First-principles data

Calculations on NbRu3Ti2 (P4/mmm, tetragonal) with DFT-PBEsol yield a density of states within about 0.2 eV of the Fermi energy of 0.548 states/eV per atom, a polarization-averaged intraband plasma energy of 4.130 eV, a ħω_p,ab of 4.625 eV, an intraband plasma frequency ω_p (E ∥ c) of 2.894 eV, a ρ × λ (directional average) of 13.86 10⁻¹⁶ Ω m² and a basal-plane resistivity scaling figure of merit (ρ_0λ) of 11.32 10⁻¹⁶ Ω m². With DFT-PBE, we obtain for Cu2Al3 (P-3m1) (+0.8% biaxial strain in the (0001) plane) a (0001) out-of-plane strain of -0.316 %. With WC, we obtain for Na2Te (P63/mmc) a calculated direct gap E_g,dir of 0.966 eV. With DFT-PBE, we obtain for tetragonal BaO3Ti a lowest zone-center optical phonon frequency (negative if imaginary) of -130.5 cm⁻¹. With PET-OMat-S (machine-learned potential), we obtain for Al4As2PSb (Pm, monoclinic) (-3% (001) biaxial strain, out-of-plane dimension fixed) an E_strain of 23.04 meV/atom and a mean in-plane stress σ_∥ (positive = tensile) of -5.373 GPa. With DFT-r2SCAN, we obtain for Si3GeGa2 (F222) (on the lattice of Si3GeTa2) a density of states within about 0.2 eV of the Fermi energy of 0.412 states/eV per atom. With DFT-r2SCAN, we obtain for IrO5W (Amm2, orthorhombic) a net magnetization of 0.00 μ_B/atom. With DFT-PBEsol, we obtain for AsGa2InP2 (Imm2, orthorhombic) a unit-cell parameter a of 3.978 Å, a lattice parameter b of 12.01 Å, a lattice parameter c of 5.664 Å, a D_calc of 4.801 g/cm^3, an avg. NN distance r_NN of 2.403 Å and a minimum first-shell coordination distance d_min of In of 2.545 Å. With r²SCAN+D3(BJ), we obtain for Ga4S2SeTe (P3m1, trigonal) (remark: doubtful: it includes the strain energy of another functional's geometry) a ΔH_f of -0.64 eV/atom. Calculations on CN2Nb4Si (C2/m, monoclinic) with DFT-PBE yield a ΔH_f of -0.68 eV/atom. Calculations on C2SiSn3 (P3m1, trigonal) (under biaxial strain of -1.2% in the (0001) plane) with rVV10 yield a density of states within about 0.2 eV of the Fermi energy of 0.269 states/eV per atom, an E_strain of 3.651 meV/atom and a mean in-plane stress σ_∥ (positive = tensile) of -2.600 GPa. Measurements on unstrained Cu (Fm-3m) find a band gap of 0 eV (a metal, no gap). With DFT-PBE, we obtain for hcp Cu (P63/mmc, hexagonal) (under biaxial strain of +1% in the (0001) plane) a calculated band-gap energy of 0.00 eV. With DFT (LDA), we obtain for a 2D form of AsSSbTe2 an avg. NN distance r_NN of 2.760 Å, a thickness between the outermost atoms of 6.838 Å, a unit-cell parameter a of 3.955 Å and a ⟨d⟩ from the As site to its 6 NNs of 2.856 Å. Calculations on As2K3Mn (Ibam, orthorhombic) with DFT-PBE yield a ΔH_f of -0.33 eV/atom. Experimentally, NiSe (phase not stated) has a formation enthalpy of -14.1 kcal/mol (298 K). With DFT (LDA), we obtain for NiSe (R3m, rhombohedral) (remark: doubtful: it includes the strain energy of another functional's geometry) a ΔH_f of -0.33 eV/atom. With DFT (LDA), we obtain for ScInN2 (P4/mmm) (+3.6% uniaxial strain along [110]) a lowest zone-center optical phonon frequency (negative if imaginary) of -83.04 cm⁻¹. With DFT-r2SCAN, we obtain for CdLi2Si (P-6m2, hexagonal) a mean atomic volume of 18.2 Å^3/atom. With SevenNet-l3i5 (machine-learned potential), we obtain for In2Ga3AlN6 (Cm) (-3% biaxial strain in the (001) plane) an E_strain of 20.22 meV/atom and a mean in-plane stress σ_∥ (positive = tensile) of -8.622 GPa. Calculations on CdKSb (P4/nmm, tetragonal) (ε_[110] = -1.5%, uniaxial) with AM05 (remark: doubtful) yield a lowest zone-center optical phonon frequency (negative if imaginary) of 33.49 cm⁻¹. Calculations on LiNaNb2O6 (R3, rhombohedral) with SevenNet-0 (machine-learned potential) yield a mean atomic volume of 12.0 Å^3/atom. Experiment gives GeO2 (P42/mnm) a volume of 9.21 Å³/atom (diffraction). With DFT-PBEsol, we obtain for cristobalite-type GeO2 (P41212, tetragonal) a mean atomic volume of 14.9 Å^3/atom. With DFT-PBEsol, we obtain for KI (Fm-3m) (at 1.5 GPa) a hole effective mass m_h* harmonically averaged over directions of 0.850 m_e. Calculations on Ni2GeSi (P21/m) (+1.6% biaxial strain in the (100) plane, other dimensions held) with DFT (LDA) yield a density of states within about 0.2 eV of the Fermi energy of 0.312 states/eV per atom. Experimentally, SZn (P63mc) has a density of 4.09 g/cm³ (wurtzite 2H, X-ray density) and a = 3.82, c = 6.26 Å (hexagonal). Calculations on hexagonal SZn with DFT-PBE yield a D_calc of 3.999 g/cm^3, an avg. NN distance r_NN of 2.359 Å, a unit-cell parameter a of 3.848 Å, a lattice parameter c of 6.310 Å and a ⟨d⟩ from the S site to its 4 NNs of 2.360 Å. Measurements on As2Pt (Pa-3) find a volume of 17.71 Å³/atom (diffraction). Calculations on sperrylite (As2Pt) with DFT-r2SCAN yield a mean atomic volume of 18.1 Å^3/atom. With AM05, we obtain for Hg3ZnTe4 (P-4m2) a c44 of 22.69 GPa, a ν (Hill average) of 0.331, a longitudinal wave speed c_L in a polycrystal of 2.966 km/s, an isotropic aggregate V_S of 1.491 km/s and an elastic-constant Debye temperature T_D of 153.3 K. With DFT-PBEsol, we obtain for Al2IrRh (P4/mmm, tetragonal) a c13 of 180.8 GPa, a c33 of 328.5 GPa, a c44 of 129.6 GPa, a ν (Hill average) of 0.301, a longitudinal wave speed c_L in a polycrystal of 5.831 km/s and an isotropic aggregate V_S of 3.112 km/s. Calculations on Ba2TiSnO6 (P4/mmm) (at 10 GPa) with rigid-ion Morse (force field) yield a mean atomic volume of 12.7 Å^3/atom. With revPBE, we obtain for La2O6ScY (Amm2, orthorhombic) a ΔH_f of -3.40 eV/atom. With DFT (LDA), we obtain for a 2D form of SSeSn (remark: without LO-TO splitting) an ω_max(Γ) of 344 cm⁻¹. With DFT-PBEsol, we obtain for AgAlTe2 (Pm, monoclinic) (ε_[100] = -1.5%, uniaxial) an E_strain of 0.341 meV/atom and an applied uniaxial stress (σ > 0 for tension) of -0.332 GPa. With PBE+SOC, we obtain for SiSn3 (P-4m2, tetragonal) (under biaxial strain of -1.5% in the (100) plane) an E_strain of 4.175 meV/atom and a mean in-plane stress σ_∥ (positive = tensile) of -1.438 GPa.